{"compound": "TaWN2", "space_group": "Imm2", "method": "AM05", "remark": "doubtful: it includes the strain energy of another functional's geometry", "E_form [eV/atom]": -0.74}
{"compound": "CaTiGe2O7", "space_group": "C2", "method": "MACE-MPA-0 (machine-learned potential)", "E_form [eV/atom]": -2.50}
{"compound": "MnIr3", "space_group": "Cmcm", "method": "DFT (LDA)", "remark": "doubtful: it includes the strain energy of another functional's geometry", "E_form [eV/atom]": -0.14}
{"compound": "CoPtNi6Si8", "space_group": "Pm", "method": "PET-OMat-S (machine-learned potential)", "E_form [eV/atom]": -0.51}
{"compound": "Mg2Sn3ZnO6", "space_group": "Pm", "method": "DFT (r2SCAN)", "remark": "doubtful: it includes the strain energy of another functional's geometry", "E_form [eV/atom]": -1.81}
{"compound": "NiCo3Al4", "space_group": "P4/mmm", "method": "SCAN", "remark": "doubtful: it includes the strain energy of another functional's geometry", "E_form [eV/atom]": -0.70}
{"compound": "TlCdCrCl6", "space_group": "P312", "method": "vdW-DF2", "remark": "doubtful: it includes the strain energy of another functional's geometry", "E_form [eV/atom]": -1.40}
{"compound": "NbRu8", "space_group": "I4/mmm", "method": "PET-MAD-S 1.6 (machine-learned potential)", "E_form [eV/atom]": 0.05}
{"compound": "ZrAgPb", "space_group": "I4/mmm", "method": "MACE-MPA-0 (machine-learned potential)", "E_form [eV/atom]": -0.05}
{"compound": "MoSe2", "space_group": "P21/m", "method": "rev-vdW-DF2", "E_form [eV/atom]": -0.56, "experimental value": "MoSe2 (P63/mmc): formation enthalpy -234.2 kJ/mol (powder, 298.15 K, fluorine-combustion calorimetry)"}
{"compound": "RaAgSH", "space_group": "P4/nmm", "method": "DFT-PBEsol", "E_form [eV/atom]": -0.74}
{"compound": "L12 AuCu3", "method": "SevenNet-l3i5 (machine-learned potential)", "E_form [eV/atom]": -0.04, "experimental value": "formation enthalpy -29 kJ/mol (320 K)"}